First-principles data

2H-YCuO2 (space group P63/mmc) by r2SCAN meta-GGA → unit-cell parameter a 3.533 Å, unit-cell edge length c 11.33 Å, crystallographic density Dx 5.002 g/cm3, ⟨dNN⟩ 1.927 Å, distance from oxygen to the closest atom in its first coordination shell 1.808 Å, longest O–neighbour distance in the first coordination sphere 1.808 Å [experimental value: a = 3.522, c = 11.42 Å (powder)]
Nb3CoMo4 (space group P4/mmm, #123) by MACE-MPA-0 (machine-learned potential) → bulk modulus B0 241 GPa
HfSnSe4 (space group Cmmm) by DFT (PBEsol) → formation energy -0.7 eV atom⁻¹
K2YInO4 (space group P2/m, #10) by vdW-DF-cx → formation energy -2.3 eV atom⁻¹
CaYAu2Zn2 (space group C2/m, #12) by DFT (PBEsol) → unit-cell parameter a 7.721 Å, cell parameter along the b axis 4.492 Å, unit-cell edge length c 7.198 Å, crystallographic density Dx 8.695 g/cm3, ⟨dNN⟩ 2.765 Å, mean interatomic distance between calcium and its 14 nearest neighbouring atoms 3.280 Å
TiTaWMo (space group Pm, #6) by DFT (PBEsol) (remark: without LO-TO splitting) → highest-frequency Γ mode without LO–TO splitting 257 cm⁻¹
γ''-NbNi3 (space group I4/mmm) by r2SCAN+rVV10 → calculated band gap Eg 0.0 eV
CdPb4S2Se3 (space group Imm2, #44) by r2SCAN meta-GGA → crystallographic density Dx 5.746 g/cm3, ⟨dNN⟩ 2.825 Å, unit-cell parameter a 4.583 Å, cell parameter along the b axis 4.597 Å, unit-cell edge length c 34.07 Å, average Pb-site bond length (4 nearest neighbors) 2.904 Å
TaNbCN (space group Imm2) by DFT-LDA → density of states within about 0.2 eV of the Fermi energy 0.573 states/eV per atom, average Fermi velocity 3.237 10⁵ m/s, intraband plasma frequency ωp (isotropic average) 4.320 eV, ⟨ρλ⟩ (orientational average) 9.593 10⁻¹⁶ Ω m²
TaNb2Cr2Mo (space group Cmmm), +1.2% biaxial strain in the (010) plane by HSE06 hybrid DFT → min. optical phonon freq. at Γ (imag. as negative) 78.18 cm⁻¹
TiSe2 (space group P21/m) by DFT (PBEsol) → calculated band gap Eg 0.0 eV [experimental value: TiSe2 (P-3m1): band gap = 0.07 eV]
Sr2ZnPbS4 (space group P2/m, #10) by PET-OMAD-S (machine-learned potential) → min. optical phonon freq. at Γ (imag. as negative) -98.89 cm⁻¹